Simulation summary

formula & space group & system & method & result & experiment \\
\hline
wurtzite CdTe & P63mc & -3% biaxial strain in the (0001) plane & PBE & average volume per atom 34.9 A^3/atom & unstrained CdTe (F-43m): volume = 34.01 Å³/atom (diffraction) \\
Ba2ZrTiO6 & P4mm & -3.6% (001) biaxial strain, out-of-plane dimension fixed & PBE & calculated minimum vertical band gap 2.248 eV & - \\
Ti2Nb3VN6 & P3m1 & - & PBEsol & electronic DOS in a window of about ±0.4 eV centered on the Fermi energy 0.494 states/eV per atom & - \\
SnCdF4 & R-3m & - & HSE06@PBE & calculated minimum vertical band gap 4.574 eV & - \\
Ge2InSbTe5 & P3m1 & +1.6% uniaxial strain parallel to [1-100] & r²SCAN+rVV10 & electronic DOS in a window of about ±0.2 eV centered on the Fermi energy 0.269 states/eV per atom; strain-induced change in total energy 1.133 meV per atom; uniaxial normal stress (compression negative) 0.825 GPa & - \\
Ir3Ni5Ge2Si6 & Pm & - & PBE & cell parameter a 5.290 Å; lattice parameter b 3.481 Å; cell parameter along the c axis 11.82 Å; theoretical density 9.028 g/cm3; mean nearest-neighbour (NN) spacing 2.346 Å; interaxial angle β in the conventional cell 90.19 deg & - \\
Zn2SnGeO6 & R3 & +3% uniaxial strain parallel to [0001] & PBEsol & cell parameter a 5.124 Å; cell parameter along the c axis 13.99 Å; theoretical density 6.548 g/cm3; mean nearest-neighbour (NN) spacing 1.951 Å; smallest first-neighbour distance of germanium 1.902 Å; longest Ge–X distance (X = first-shell neighbor) 1.957 Å & - \\
HfCo5NiGe6 & Cmm2 & +1.5% uniaxial strain along [100] & PBEsol & net magnetic moment μ 0.04 μB per atom & - \\
MgGeSe3 & - & sheet & PBE & electronic DOS in a window of about ±0.2 eV centered on the Fermi energy 0.418 states/eV per atom & - \\
PtCo3Si4 & Pm & - & PET-OMat-S (machine-learned potential) & lowest zone-center optical phonon frequency (negative if imaginary) 111.6 cm⁻¹ & - \\
Pb2NbSnO6 & P4/mmm & - & PBE & cell parameter a 4.133 Å; cell parameter along the c axis 8.276 Å; theoretical density 8.480 g/cm3; mean nearest-neighbour (NN) spacing 2.206 Å & - \\
Ge2ZnO3 & C2/m & - & PBEsol & heat of formation -1.21 eV/atom & - \\